{"formula": "intermetallic Zr2Ni(101)", "sg": "I4/mcm, tetragonal", "case": "t_film = 8.0 Å", "xc": "PBE", "E_vac − E_F [eV]": 2.89}
{"formula": "hafnium tungsten carbide HfWC", "sg": "P3m1, trigonal", "case": "(11-20) slab, t_film = 6.2 Å", "xc": "PBE", "E_vac − E_F [eV]": 3.44}
{"formula": "PdCoO2 delafossite(11-20)", "case": "t_film = 8.6 Å", "xc": "PBEsol", "E_vac − E_F [eV]": 4.58, "measured": "PdCoO2 (R-3m): work function = 7.8 eV (single crystal, (0001) face, scanning tunnelling microscopy)"}
{"formula": "tantalum niobium nitride TaNb2N3", "sg": "P-62m, hexagonal", "case": "(10-10) slab, t_film = 13.4 Å", "xc": "PBE", "E_vac − E_F [eV]": 3.98}
{"formula": "molybdenum rhenium sulfide MoReS4", "case": "nanosheet", "xc": "PBE", "E_vac − E_F [eV]": 4.50}
{"formula": "cadmium tin oxide CdSn3O4", "case": "Al-on-Sn substitution (site 1 of 2) in a sheet, x_Al = 16.7%", "xc": "r2SCAN", "remark": "doubtful", "E_vac − E_F [eV]": 4.54}
{"formula": "intermetallic NaBi(101)", "sg": "P4/mmm, tetragonal", "case": "t_film = 14.1 Å", "xc": "r2SCAN+rVV10", "E_vac − E_F [eV]": 3.49}
{"formula": "Bi", "case": "(0001) film, about 8 Å thick, with Sn for the outermost Bi", "xc": "PBE", "E_vac − E_F [eV]": 4.33}
{"formula": "intermetallic Cu3Sn(100)", "sg": "Pmmn, orthorhombic", "case": "t_film = 8.7 Å", "xc": "PBE", "E_vac − E_F [eV]": 4.46}
{"formula": "intermetallic AgCu2Sn(010)", "sg": "P21/m, monoclinic", "case": "t_film = 4.5 Å", "xc": "PBE", "E_vac − E_F [eV]": 4.41}
{"formula": "titanium molybdenum sulfide TiMo2S4", "sg": "C2/m, monoclinic", "case": "(010) slab, t_film = 4.7 Å", "xc": "PBEsol", "E_vac − E_F [eV]": 4.68}
{"formula": "RhSn", "sg": "P213", "case": "(001) surface, 5.1 Å film", "xc": "rSCAN", "E_vac − E_F [eV]": 4.48}
{"formula": "ordered Zr0.5Ti0.5N(110)", "sg": "P4/mmm, tetragonal", "case": "t_film = 6.6 Å", "xc": "PBEsol", "E_vac − E_F [eV]": 2.51}
{"formula": "TaNbP2", "sg": "Cm", "case": "(010) surface, 8.3 Å film", "xc": "PBE", "E_vac − E_F [eV]": 4.64}
{"formula": "gallium antimonide GaSb", "sg": "I-4m2, tetragonal", "case": "(100) slab, t_film = 11.1 Å", "xc": "PBEsol", "E_vac − E_F [eV]": 4.34, "measured": "GaSb (F-43m): work function = 4 eV (single crystal, (100) face, p-type)"}
{"formula": "GeSiCSn(11-20)", "sg": "P3m1, trigonal", "case": "t_film = 5.6 Å", "xc": "PBE", "E_vac − E_F [eV]": 4.89}